compound & symmetry & system & theory & remark & result & experiment \\
\hline
CuNiCrS$_{4}$ & I222 & - & HSE06 & doubtful: it includes the strain energy of another functional's geometry & ΔH$_{f}$ -0.25 eV atom⁻¹ & - \\
Ti3Ga5 & Pmmm & - & MACE-MPA-0 (machine-learned potential) & without LO-TO splitting & maximum zone-center phonon frequency (no LO-TO splitting) 249 cm⁻¹ & - \\
GaAl$_{4}$N$_{2}$P$_{3}$ & I-4m2 & biaxially strained by -1.6% in the (001) plane & HSE06 & - & calculated E$_{g}$ 0.39 eV & - \\
CuAlO$_{2}$ & Pna2$_{1}$ & - & MACE-MPA-0 (machine-learned potential) & - & atomic volume 11.4 Å3/atom & CuAlO2 (R-3m): volume 10.04 Å³/atom (diffraction) \\
Ca6Si2SO & C2/m & - & PBEsol+D3(BJ) & - & hole conductivity effective mass (directional harmonic mean) 0.186 m_0 & - \\
PbTa2O6 & P4/mmm & +0.75% uniaxial strain along [001] & r2SCAN+rVV10 & - & atomic volume 13.8 Å3/atom & - \\
YHfRuIr & I4/mmm & - & PBEsol & - & ΔH$_{f}$ -0.71 eV atom⁻¹ & - \\
Nb$_{2}$W & I4/mmm & - & WC & - & density of states N(E) averaged over approximately E$_{F}$ ± 0.2 eV 0.994 states/eV per atom; mean Fermi speed 5.187 10⁵ m/s & - \\
SrIrZn$_{2}$ & R3m & - & r²SCAN & - & density of states N(E) averaged over approximately E$_{F}$ ± 0.2 eV 0.465 states/eV per atom; mean Fermi speed 4.414 10⁵ m/s & - \\
Sr2PdCu & R3m & -3% biaxial strain in the (11-20) plane & r²SCAN & without LO-TO splitting & maximum zone-center phonon frequency (no LO-TO splitting) 202 cm⁻¹ & - \\
α-quartz SiO$_{2}$ & - & 1.5 GPa & vdW-DF2 & - & atomic volume 12.7 Å3/atom & SiO2 (P3221) at ambient pressure: volume 12.56 Å³/atom (diffraction) \\
Na$_{2}$AcYSe$_{4}$ & P2/m & - & SevenNet-0 (machine-learned potential) & without LO-TO splitting & maximum zone-center phonon frequency (no LO-TO splitting) 173 cm⁻¹ & - \\
CsNaMg2As2 & P4mm & - & LDA & - & atomic volume 27.2 Å3/atom & - \\
SrClBr & R-3m & - & HSE06+BSE & - & real part of the complex refractive index at 589 nm with excitonic effects 1.913 & - \\
Na$_{2}$HfAs$_{2}$ & P-3m1 & - & HSE06 & - & calculated smallest valence-to-conduction band gap at the same k-point 1.002 eV & - \\
Ga$_{2}$AlP$_{3}$ & I-4m2 & biaxially strained by +2% in the (001) plane & GFN1-xTB (tight binding) & - & E(ε) − E(0) 5.449 meV per atom; avg. in-plane stress (+ = tension) 1.931 GPa & - \\
SrCaO$_{4}$ & C2 & - & HSE06 & - & ΔH$_{f}$ -1.99 eV atom⁻¹ & - \\
CdSnPAs & R3m & - & HSE06 & - & calculated E$_{g}$ 0.00 eV & - \\
Ba2CaZn3O3S3 & R3 & - & PBEsol & - & atomic volume 19.3 Å3/atom & - \\
RbAg$_{3}$Mg$_{4}$Sb$_{4}$ & I4mm & - & HISS & - & calculated E$_{g}$ 0.00 eV & - \\
cooperite (PtS) & - & [001], [100] shear strain component = +1.5% & PBEsol on HSE06 bands + spin-orbit coupling & - & mean mobility of electrons over crystal directions at 300 K 383.9 cm2/V·s & - \\
In3Ga4P6As & R3m & +3% biaxial strain in the (0001) plane & HSE06 & - & lowest Γ-point phonon frequency excluding acoustic modes (imaginary reported as negative) 37.21 cm⁻¹ & - \\
BaSrCl4 & P4/mmm & - & PET-MAD-S 1.6 (machine-learned potential) & - & atomic volume 30.7 Å3/atom & - \\
Rb$_{2}$NaAlF$_{6}$ & P-3m1 & - & DD-r2SCANH+SOC & - & calculated smallest valence-to-conduction band gap at the same k-point 12.57 eV & - \\